DFT results

TaMoSi<sub>2</sub>C<sub>4</sub> in P3m1 by DFT-r2SCAN -> DOS near E<sub>F</sub> (about ±0.4 eV) 0.374 states/eV per atom
HfTaTeSSe<sub>2</sub> in Pm by r2SCAN+rVV10 -> DOS near E<sub>F</sub> (about ±0.4 eV) 0.428 states/eV per atom
WRuIr<sub>2</sub>O<sub>8</sub> in Cmm2, +2% uniaxial strain along [100] by SCAN -> DOS near E<sub>F</sub> (about ±0.4 eV) 0.439 states/eV per atom
Ta6MoW4Ir in Imm2 by DFT-HSE06 -> DOS near E<sub>F</sub> (about ±0.4 eV) 0.422 states/eV per atom
ScAg<sub>2</sub>O<sub>4</sub> in I4<sub>1</sub>/a, +1% biaxial strain in the (001) plane by DFT-PBEsol (remark: doubtful: the average over energy may be far from the value at the Fermi level itself, and can even change the other way) -> DOS near E<sub>F</sub> (about ±0.4 eV) 0.505 states/eV per atom
ScCu<sub>2</sub>Zn in Fm-3m by DFT-r2SCAN -> DOS near E<sub>F</sub> (about ±0.4 eV) 0.522 states/eV per atom
TiNbO<sub>4</sub> in C2/m by DFT-PBEsol (remark: doubtful: the average over energy may be far from the value at the Fermi level itself, and can even change the other way) -> DOS near E<sub>F</sub> (about ±0.4 eV) 0.522 states/eV per atom
Mn<sub>2</sub>Ga<sub>3</sub> in P-3m1, spins ferromagnetic by DFT (LDA) -> DOS near E<sub>F</sub> (about ±0.4 eV) 0.763 states/eV per atom, spin polarization ratio near the Fermi energy 21.39 %, largest local magnetic moment (spin contribution) 1.483 μ_B
ScCo<sub>2</sub>Sn in P4/mmm, P4/mmm order with 33% unlike pairs by DFT-HSE06 -> DOS near E<sub>F</sub> (about ±0.4 eV) 0.425 states/eV per atom, spin polarization ratio near the Fermi energy -9.81 %, largest local magnetic moment (spin contribution) 1.340 μ_B [observed: ScCo2Sn (Fm-3m): ordered moment 0.55 μB (for Co, magnetization at 5 K)]
Co<sub>3</sub>Si in Pm-3m, spins alternating (111) planes by MS1 -> DOS near E<sub>F</sub> (about ±0.4 eV) 0.445 states/eV per atom, largest local magnetic moment (spin contribution) 0.851 μ_B, relative energy (reference: run with ferromagnetic initial moments) -77.73 meV per Co atom
ordered Ba<sub>2.5</sub>Sr<sub>1.5</sub>CaZn in Imm2 by HSE12s+SOC -> DOS near E<sub>F</sub> (about ±0.4 eV) 1.076 states/eV per atom
Ga<sub>4</sub>Al<sub>3</sub>N<sub>3</sub>Sb<sub>4</sub> in R3m by SCAN+rVV10 -> DOS near E<sub>F</sub> (about ±0.4 eV) 0.241 states/eV per atom
Li<sub>9</sub>Mg<sub>2</sub>CoO<sub>3</sub> in P-3m1 by DFT-r2SCAN (remark: doubtful: the run may have ended in a false, metastable or unconverged electronic or spin state) -> DOS near E<sub>F</sub> (about ±0.4 eV) 0.357 states/eV per atom, spin polarization ratio near the Fermi energy -51.99 %, largest local magnetic moment (spin contribution) 1.901 μ_B
MgGd<sub>3</sub>O in R-3m by DFT-r2SCAN -> DOS near E<sub>F</sub> (about ±0.4 eV) 0.767 states/eV per atom, VRH shear modulus G 41.52 GPa, VRH Young's modulus 103.4 GPa, elastic stiffness constant C<sub>11</sub> 124.8 GPa, elastic stiffness constant C<sub>12</sub> 41.23 GPa, elastic stiffness constant C<sub>13</sub> 38.32 GPa
Ta<sub>3</sub>WAs<sub>4</sub> in Cc by TPSS -> DOS near E<sub>F</sub> (about ±0.4 eV) 0.411 states/eV per atom
TaPtSi in Pnma by DFT-HSE06 -> DOS near E<sub>F</sub> (about ±0.4 eV) 0.385 states/eV per atom
MnPd<sub>8</sub> in I4/mmm, no spin by DFT-PBEsol -> DOS near E<sub>F</sub> (about ±0.4 eV) 1.774 states/eV per atom, energy referenced to the solution from a ferromagnetic initial guess 1429 meV per Mn atom
CdScPdNi in F-43m by DFT-PBEsol -> DOS near E<sub>F</sub> (about ±0.4 eV) 0.618 states/eV per atom
TiAl2 in I41/amd, +1.5% biaxial strain in the (001) plane, other dimensions held by LAK -> DOS near E<sub>F</sub> (about ±0.4 eV) 0.410 states/eV per atom
C<sub>8</sub>H<sub>6</sub>N<sub>2</sub>O<sub>2</sub>Te<sub>4</sub> in P-1 by PBEsol+D3(BJ) -> DOS near E<sub>F</sub> (about ±0.4 eV) 0.099 states/eV per atom
Ni<sub>3</sub>Ag<sub>2</sub>PtCu<sub>9</sub> in Cm by DFT-PBEsol -> DOS near E<sub>F</sub> (about ±0.4 eV) 0.670 states/eV per atom, spin polarization ratio near the Fermi energy -15.78 %, largest local magnetic moment (spin contribution) 0.232 μ_B
VHf<sub>3</sub>S<sub>4</sub>Te<sub>4</sub> in P3m1, +3.6% shear strain between [11-20] and [0001] by r2SCAN+rVV10 (remark: doubtful: the cells may differ in a second way, such as a distortion that only some of them made, so their differences needn't come from the stated change) -> DOS near E<sub>F</sub> (about ±0.4 eV) 0.308 states/eV per atom, spin polarization ratio near the Fermi energy 34.62 %, largest local magnetic moment (spin contribution) 1.622 μ_B, energy difference ΔE with respect to the unstrained lattice -0.349 meV atom⁻¹
Ag<sub>10</sub>AlCd in C2/m, -0.75% biaxial strain in the (010) plane by DFT-PBEsol -> DOS near E<sub>F</sub> (about ±0.4 eV) 0.275 states/eV per atom, energy difference ΔE with respect to the unstrained lattice 0.974 meV atom⁻¹, half-trace of the in-plane stress tensor (compression negative) -1.253 GPa
Fe<sub>9</sub>Al<sub>2</sub>Ga in C2/c by DFT-r2SCAN -> DOS near E<sub>F</sub> (about ±0.4 eV) 0.756 states/eV per atom, spin polarization ratio near the Fermi energy -52.54 %, largest local magnetic moment (spin contribution) 2.504 μ_B
Ag<sub>6</sub>BiSbO<sub>8</sub> in R3 by DFT (LDA) -> DOS near E<sub>F</sub> (about ±0.4 eV) 0.385 states/eV per atom
ordered Hf<sub>0.8</sub>Zr<sub>0.2</sub>S<sub>1.8</sub>Te<sub>0.2</sub> in P3m1, +1% biaxial strain in the (0001) plane by rev-vdW-DF2 -> DOS near E<sub>F</sub> (about ±0.4 eV) 0.197 states/eV per atom, energy difference ΔE with respect to the unstrained lattice 2.060 meV atom⁻¹, half-trace of the in-plane stress tensor (compression negative) 1.405 GPa
orthorhombic dimolybdenum carbide, +1.5% biaxial strain in the (100) plane, other dimensions held by DFT-PBEsol -> DOS near E<sub>F</sub> (about ±0.4 eV) 0.572 states/eV per atom, energy difference ΔE with respect to the unstrained lattice 11.43 meV atom⁻¹, half-trace of the in-plane stress tensor (compression negative) 9.808 GPa
Ti4InAs3 in P63/mmc by DFT (LDA) -> DOS near E<sub>F</sub> (about ±0.4 eV) 0.674 states/eV per atom
La2CuO4 in Cmce, -1.5% uniaxial strain along [010] by vdW-DF -> DOS near E<sub>F</sub> (about ±0.4 eV) 0.172 states/eV per atom
Mg2NiGa3 in R-3m by r2SCAN+rVV10 -> DOS near E<sub>F</sub> (about ±0.4 eV) 0.332 states/eV per atom
V5S4Se6 in P3m1, -3.6% uniaxial strain along [1-100], other dimensions held by HSE06+D3(BJ) -> DOS near E<sub>F</sub> (about ±0.4 eV) 0.396 states/eV per atom
Ca<sub>2</sub>Ag<sub>7</sub>AuP<sub>4</sub> in Pm by DFT-HSE06 -> DOS near E<sub>F</sub> (about ±0.4 eV) 0.102 states/eV per atom